Calculated properties

1. cubic TiCuLaSrO6 (#216): r²SCAN V/N 11.7 Å3/atom
2. K2NiF4-type Rb2MgF4 (I4/mmm): HSE06 V/N 16.6 Å3/atom
3. monoclinic TaAgLi2O4 (#13): r²SCAN V/N 10.8 Å3/atom
4. KIrF6 (R-3): r²SCAN V/N 14.6 Å3/atom
5. ZrSiSb (P4/nmm): GGA-PBE V/N 20.5 Å3/atom
6. monoclinic TlSbSe2 (#11): r²SCAN V/N 29.2 Å3/atom; vs measured: TlSbSe2 (Cmmm): volume = 28.21 Å³/atom (diffraction)
7. hexagonal FeBaSiH6 (#187): r²SCAN V/N 9.4 Å3/atom
8. tetragonal Al2AcLaO6 (#139): r²SCAN V/N 11.2 Å3/atom
9. vacancy-ordered double perovskite WCs2Cl6: GGA-PBE V/N 33.1 Å3/atom; vs measured: volume = 29.87 Å³/atom (293 K, diffraction)
10. rock-salt CoH: r²SCAN V/N 6.7 Å3/atom
11. matlockite-type BaClF: r2SCAN+rVV10 V/N 22.9 Å3/atom; vs measured: volume = 23.56 Å³/atom (diffraction)
12. triclinic P2Cl4 (#2): r2SCAN+D4 V/N 27.9 Å3/atom
13. tetragonal TiThO4 (#88): r²SCAN V/N 13.1 Å3/atom
14. monoclinic PtIBr (#7): r2SCAN+rVV10 V/N 28.4 Å3/atom
15. orthorhombic Ga2Co6Se7S2 (#22): r²SCAN V/N 21.4 Å3/atom
16. orthorhombic Na5CuO5C (#25): HSE06 V/N 15.1 Å3/atom
17. orthorhombic TiCaAg2O4 (#58): GGA-PBE V/N 14.3 Å3/atom
18. monoclinic VO2F (#9): r²SCAN V/N 12.1 Å3/atom
19. tetragonal HfBi2O4Se (#125): r2SCAN+rVV10 V/N 15.4 Å3/atom
20. Co3Be2Si (Immm): r²SCAN V/N 9.1 Å3/atom
21. cubic RuLaNaH6 (#216): GGA-PBE V/N 10.9 Å3/atom
22. trigonal V3Ag3O8 (#147): GGA-PBE V/N 13.8 Å3/atom
23. cubic ordered Ta3Sn0.5Ge0.5 (#200), spin-restricted: r²SCAN V/N 17.8 Å3/atom
24. tetragonal H2Si3O6 (#96): r²SCAN V/N 11.4 Å3/atom
25. orthorhombic Ni2La4O9 (#21): r²SCAN V/N 12.7 Å3/atom
26. GdPt2 (Fd-3m): r²SCAN V/N 18.9 Å3/atom; vs measured: volume = 18.54 Å³/atom (diffraction)
27. hexagonal Fe2Rb3Cl9 (#186): r2SCAN+U+rVV10 V/N 25.3 Å3/atom
28. ScFe2Co3 (P6/mmm): r²SCAN V/N 13.4 Å3/atom
29. trigonal Co2OHF3 (#164): r2SCAN+rVV10 V/N 10.0 Å3/atom
30. SrNiO2 (Cmcm), no spin: r2SCAN+U V/N 13.8 Å3/atom; vs measured: SrNiO2 (Cmcm): volume = 14.34 Å³/atom (diffraction)
31. ScMnCo2 (P4/mmm): r²SCAN V/N 13.3 Å3/atom
32. monoclinic AuAcN (#12): r2SCAN+rVV10 V/N 21.9 Å3/atom